crystal  symmetry  system  theory  remark  volume per atom [Å³ per atom]  experiment
ZrO2  Fm-3m  under 16 GPa  optB88-vdW  -  10  ZrO2 (Fm-3m) at ambient pressure: volume = 10.99 Å³/atom (diffraction)
Sr2CuO3  Immm  -  PBE  -  15  volume = 14.54 Å³/atom (diffraction)
HfZrN2  C2/m  (010) biaxial strain, ε = +2.4%  MACE-MPA-0 (machine-learned potential)  -  12  -
InFeO3  R-3  -  SevenNet-0 (machine-learned potential)  -  12  InFeO3 (P63/mmc): volume = 11.67 Å³/atom (296 K, diffraction)
CdHgZn2S4  P3m1  -  PET-OMAD-S (machine-learned potential)  -  22  -
Hf2Ti2CrN5  Imm2  -  MACE-MPA-0 (machine-learned potential)  -  10  -
ZrTiSe4  P2/m  (100) biaxial strain, ε = +1.5%  PBE+D3(BJ)  -  23  unstrained ZrTiSe4 (P2/m): volume = 23.13 Å³/atom (diffraction)
MgZnSSe  P3m1  at 1.5 GPa  r2SCAN  -  22  -
CuGaSiO4  Cc  (001) biaxial strain, ε = +0.5%  SevenNet-l3i5 (machine-learned potential)  doubtful: it relaxed to a cell whose proportions differ from the given one's by over 8%  12  -
V2CoNiSi8  R3m  -  PBE  -  14  -
Al4P3As  Pmm2  -  PET-OMat-S (machine-learned potential)  -  22  -
erniggliite (Tl2As2SnS6)  -  -  PBEsol  -  25  volume = 25.17 Å³/atom (diffraction)
In  P6/mmm  -  PET-MAD-S 1.6 (machine-learned potential)  -  26  In (I4/mmm): volume = 25.49 Å³/atom (diffraction)
Nb4NiSi3  I4/mcm  -  PBE  -  15  -
elpasolite Cs2LiYCl6  Fm-3m  +1% uniaxial strain along [110]  PBEsol  -  28  unstrained Cs2LiYCl6 (Fm-3m): volume = 28.82 Å³/atom (diffraction)
InGa  C2/m  -  PBE  -  24  -